Computed values

Task: estimate the DFT-HSE06 result for CsBi₂GaO₅ (space group C2/m).
Answer: calculated band gap 3.36 eV

Q: What does DFT-HSE06 give for BaTi₂O₅ (space group C2)?
A: The calculated band gap is 3.68 eV.
In experiments on BaTi2O5 (C2), the optical gap is 3.4 eV (roughly, at an unstated temperature, from the optical absorption edge, on a single crystal).

Task: estimate the DFT-r2SCAN result for Cs₂Mn₂Au₁₅ (space group R3̄m).
Answer: calculated band gap 0.00 eV

Task: estimate the DD-r2SCANH with spin-orbit coupling result for Pt₂HfO₆ (space group P3̄1m).
Answer: calculated band gap 3.20 eV

Q: What does r2SCAN+rVV10 give for ThMn2Si2 (space group I4/mmm)?
A: The calculated band gap is 0.00 eV.

Q: What does DFT-HSE06 give for Li2CoAlS4 (space group P2/c)?
A: The calculated band gap is 2.28 eV.

Task: estimate the DFT-PBE result for LaRh₃ (space group R3̄m).
Answer: calculated band gap 0.00 eV
When LaRh3 (phase not stated) is measured, the band gap is 0 eV (a metal, no gap).

Task: estimate the DFT-HSE06 result for Tl₂Pb₂Te₃ (space group Fdd2).
Answer: calculated band gap 0.98 eV

Q: What does DFT-HSE06 give for 2H-WSeS (space group P6₃mc)?
A: The calculated band gap is 1.67 eV.
Experiment gives WSeS (P3m1) an optical gap of 1.84 eV (film, 1 layer, photoluminescence band centre).

Task: estimate the DFT-HSE06 result for PdGa₂S₄ (space group C2/m).
Answer: calculated band gap 1.45 eV

Task: estimate the DFT-HSE06 result for SrCuScTe₂Se (space group Cmcm).
Answer: calculated band gap 1.09 eV

Q: What does DFT-r2SCAN give for LiCu(CN)2 (space group R-3m)?
A: The calculated band gap is 1.87 eV.

Q: What does DFT-HSE06 give for Mg2PbAs2 (space group P-3m1)?
A: The calculated band gap is 0.88 eV.

Task: estimate the r2SCAN+rVV10 result for CsNiCrCl₆ (space group Cmc2₁).
Answer: calculated band gap 1.30 eV

Task: estimate the DFT-HSE06 result for rhombohedral CdTiO₃.
Answer: calculated band gap 4.69 eV
Experimentally, CdTiO3 (R-3) has a band gap of 4.03 eV (film, 174.85 nm, UV-Vis transmission).

Q: What does DFT-r2SCAN give for Sc2Ti2C (space group P-3m1)?
A: The calculated band gap is 0.00 eV.

Q: What does DFT-HSE06 give for CsAl₂F₆ (space group R3̄m)?
A: The calculated band gap is 5.06 eV.

Q: What does DFT-r2SCAN give for Zr₃Ti₂GaAl₃ (space group P6₃/mcm)?
A: The calculated band gap is 0.00 eV.

Q: What does HSE06 with spin-orbit coupling give for Na2LaBiS4 (space group C2)?
A: The calculated band gap is 1.15 eV.

Q: What does DFT-HSE06 give for YbMg₂Bi₂ (space group P3̄m1)?
A: The calculated band gap is 0.81 eV.
In experiments on it, the band gap is 0.2 eV (powder, thermal gap from Arrhenius fit of intrinsic resistivity).

Q: What does DFT-r2SCAN give for Ag₂Nb₄O₁₁ (space group C2/m)?
A: The calculated band gap is 2.23 eV.
In the lab, Ag2Nb4O11 (R3c) shows a band gap of 3.1 eV.

Q: What does DFT-PBEsol give for Ni21Ru2B6 (space group Fm-3m)?
A: The calculated band gap is 0.00 eV.

Q: What does DFT-HSE06 give for NaCaLuF₆ (space group P3)?
A: The calculated band gap is 9.65 eV.

Q: What does r2SCAN+U give for YMoO3 (space group R3c)?
A: The calculated band gap is 3.63 eV.

Task: estimate the DFT-HSE06 result for CrO₂Cl₂ (space group P2₁).
Answer: calculated band gap 3.46 eV

Q: What does DFT-HSE06 give for Li₃SbS₄ (space group P4̄3m)?
A: The calculated band gap is 3.92 eV.

Task: estimate the r2SCAN+rVV10 result for MgI₂ (space group Pnnm).
Answer: calculated band gap 3.35 eV

Q: What does DFT-PBE give for Sc2NiSi (space group P21/m)?
A: The calculated band gap is 0.00 eV.

Q: What does DFT-r2SCAN give for AcAl₂Si₂ (space group I4/mmm)?
A: The calculated band gap is 0.00 eV.

Q: What does r2SCAN+rVV10 give for Pt₃RhTe₆ (space group R3m)?
A: The calculated band gap is 0.00 eV.

Task: estimate the DFT-r2SCAN result for Sr₂CaTeO₆ (space group I4/m).
Answer: calculated band gap 4.38 eV
In experiments on Sr2CaTeO6 (monoclinic double perovskite, P21/c), the band gap is 3.75 eV (ceramic, UV-vis diffuse reflectance).

Task: estimate the DFT-HSE06 result for SiH₃I (space group Cmc2₁).
Answer: calculated band gap 5.03 eV